Computed values

Ca6Bi2S9 (C2/c) was studied in r2SCAN+rVV10, where its theoretical energy gap equals 1.24 eV.
Within r2SCAN, AcNi2As2 (I4/mmm) is found to have a formation energy of -0.85 eV/atom.
The (104) facet of Ba2CdS2F2 (P4_2/nmc) was studied in r2SCAN, where its γ_surf equals 0.51 J/m^2.
SnSbTe3 (R3m) was studied in r2SCAN, where its modulus of elasticity in shear equals 8 GPa and its Young modulus equals 22 GPa.
A hydrogen interstitial (H(i)) in GaAsSe (P3m1) was studied in the study of a defect (r2SCAN+rVV10, against HSE06's band edges), where its defect formation energy at mid-gap under the most favorable growth conditions equals 1.36 eV.
ZrGe (Fm-3m) (no spin) was studied in r2SCAN, where its volume equals 20.5 Å³/atom.
chalcopyrite silver aluminum diselenide (I-42d) was studied in r2SCAN+rVV10, where its D_calc equals 5.01 g/cm^3, its signed distance to the hull of all other phases (positive above) equals -40 meV per atom and its cohesive energy (E_coh) equals 3.79 eV/atom. When it is measured, the density is 5.07 g/cm³ (chalcopyrite, X-ray).
Sr2LuGaSe5 (Cmc2_1) (elements: metals) was studied in r2SCAN, where its minimum swap energy ΔE_swap over pairs of unlike atoms equals 1.30 eV.
Within derived from HSE06, and from the study of self-trapping (r2SCAN, with the carrier's self-interaction removed), with any spin-orbit correction, sodium metagermanate (Cmc2_1) is found to have a theoretical conduction band minimum relative to the small hole polaron level, with any spin-orbit correction to E_g of 2.92 eV.
Within r2SCAN, against HSE06's band edges, a sodium-for-calcium substitution (NaCa) in Ca3CdO4 (I4/mmm) is found to have a dopant acceptor ionization energy E_A − E_V of 0.28 eV and an ionization energy of the deepest defect level, measured from the nearer band edge of 0.28 eV.
Within r2SCAN, Nb2PSe2 (P6_3/mmc) is found to have an incompressibility of 50 GPa.
Within r2SCAN, a neutral vacant zirconium site (VZr) in Zr6Co5Bi6 (Pmm2) is found to have a vacancy-induced Δμ_tot of 0.00 Bohr magnetons.
Ra5Hg3Sb (Cmmm) was studied in r2SCAN+rVV10, where its volume equals 41.8 Å³/atom.
Within r2SCAN, the (210) facet of SrZn11 (I4_1/amd) is found to have a γ_surf of 1.03 J/m^2.
Within r2SCAN, Zr2TaWC4 (R-3m) is found to have an incompressibility of 294 GPa.
Within r2SCAN+rVV10, Ge2TeSe (R3m) is found to have an incompressibility of 39 GPa. In experiments on Ge2TeSe (alloy, R3m), the bulk modulus is 43 GPa (synchrotron powder XRD in a diamond anvil cell).
Within HSE06, Ti7Sn16TeO48 (Fmmm) is found to have a net magnetization of 0.00 μB per atom.
Within r2SCAN, Sc3SiS2 (Immm) is found to have an incompressibility of 94 GPa.
CaMgAsI (P-3m1) was studied in r2SCAN+rVV10, where its formation energy equals -1.40 eV/atom.
Sr3IrO6 (Fddd) was studied in r2SCAN+rVV10, where its volume equals 14.5 Å³/atom.
Cs4B5C25 (Amm2) was studied in r2SCAN, where its total DOS at the Fermi energy equals 0.13 per eV per atom.
Within r2SCAN+rVV10, copper tantalum telluride (Fmm2) is found to have a formation energy of -0.22 eV/atom.
Within r2SCAN, the (010) facet of KCu2NbS4 (Ama2) is found to have a γ_surf of 0.13 J/m^2.
Within r2SCAN, the (010) facet of chromium germanium carbide (Cmcm) is found to have a γ_surf of 0.58 J/m^2.